Pr3Co11B4 (P6/mmm): calculated and measured properties

Lattice constant c: expt.: 9.785 Å (Ce3Co11B4 type, 298 K); 9.784 Å (Ce3Co11B4 type, 298 K) | calculated: GGA-PBE 9.717 Å
Volume: expt.: 12.41 Å³/atom (diffraction) | calculated: GGA-PBE 12.41 Å³/atom; r²SCAN 12.36 Å³/atom
Lattice constant a: expt.: 5.145 Å (Ce3Co11B4 type, 298 K); 5.147 Å (Ce3Co11B4 type, 298 K); 5.14 Å (diffraction) | calculated: GGA-PBE 5.153 Å